PBE predicts that ordered Ga0.5Al0.5P [P-4m2] ((110) in-plane biaxial strain of +3.6%) has an electron band mass of 0.34 m_0. Measurements on TlY (Pm-3m) find a volume of 26.39 Å³/atom (diffraction). PBEsol predicts that CsCl-type TlY [Pm-3m] has a cell volume per atom of 26.1 Å3/atom. PBEsol gives LiHgAs [F-43m] a cell volume per atom of 20.7 Å3/atom. PET-OMAD-S (machine-learned potential) gives Mg8Sn3Ge [Pm-3m] a Voigt–Reuss–Hill shear modulus of 25.09 GPa, a VRH Young's modulus of 62.23 GPa, a frequency of the highest optical mode at Γ in the computed cell of 275.0 cm⁻¹, an E_mix (ref. Mg2Ge and Mg2Sn, both Fm-3m) of 9.967 meV per atom, an isotropic Poisson ratio (VRH) of 0.240 and a polycrystalline P-wave velocity of 4.567 km s⁻¹.